{"formula": "Ni2Fe3Cr3C2", "sg": "#115", "case": "+1.6% uniaxial strain parallel to [110]", "xc": "GGA-PBEsol", "remark": "doubtful", "density of electronic states g(E) within roughly 0.2 eV on either side of the Fermi level [states/eV per atom]": 1.075, "spin polarisation of the electronic states near the Fermi level [%]": -20.75, "maximum local spin moment [μ_B]": 1.691, "E(ε) − E(0) [meV/atom]": 2.050, "uniaxial stress σ (positive in tension) [GPa]": 4.122}
{"formula": "BiCo4NaO7", "sg": "#36", "xc": "PBE+U", "volume [Å³/atom]": 13.7}
{"formula": "Zr3Hf", "sg": "#194", "case": "ε_biax = +1.6% in the (0001) plane, all other strains zero", "xc": "BLYP", "density of electronic states g(E) within roughly 0.2 eV on either side of the Fermi level [states/eV per atom]": 0.952}
{"formula": "beta-tridymite SiO2", "sg": "P63/mmc", "case": "+2.4% biaxial strain in the (0001) plane", "experiment": "unstrained SiO2 (P63/mmc): volume = 15.23 Å³/atom (diffraction)", "xc": "non-SCC DFTB (tight binding)", "volume [Å³/atom]": 16.7}
{"formula": "B4Ge", "sg": "#166", "xc": "rVV10", "volume [Å³/atom]": 9.9}
{"formula": "Zn8S2Se3Te3", "sg": "#6", "case": "-4.5% biaxial strain parallel to (001)", "xc": "GGA-PBE", "remark": "doubtful: the gap is so narrow that the bands may be inverted", "direction-averaged hole mass m_h (harmonic mean) [m_0]": 0.209}
{"formula": "MgAgPO4", "sg": "Cmcm", "xc": "MACE-MPA-0+D3(BJ) (machine-learned potential)", "G_VRH [GPa]": 37.84, "aggregate Young's modulus Y (VRH) [GPa]": 102.1, "VRH Poisson's ratio": 0.349, "polycrystalline longitudinal sound velocity [km/s]": 5.865, "transverse elastic wave velocity in the polycrystal [km/s]": 2.822, "θ_D from the mean sound velocity [K]": 420.4}
{"formula": "body-centered cubic aluminum", "experiment": "Al (Fm-3m): volume = 16.41 Å³/atom (diffraction)", "xc": "revPBE+D3(BJ)", "volume [Å³/atom]": 15.3}
{"formula": "cubic Li3Bi", "sg": "Fm-3m", "xc": "PBE+D3", "volume [Å³/atom]": 18.1}
{"formula": "gallium selenide", "case": "ultrathin sheet", "xc": "HSE06", "ionisation energy [eV]": 6.01}
{"formula": "ZnGa2Te4", "sg": "Aem2", "xc": "HSE06+D3(BJ)", "remark": "doubtful: it includes the strain energy of another functional's geometry", "energy relative to the I-4 ordering [meV/atom]": 9.966}
{"formula": "Al4GeSiS10", "sg": "Pmn21", "case": "-0.8% biaxial strain in the (001) plane", "xc": "GGA-PBE", "volume [Å³/atom]": 21.7}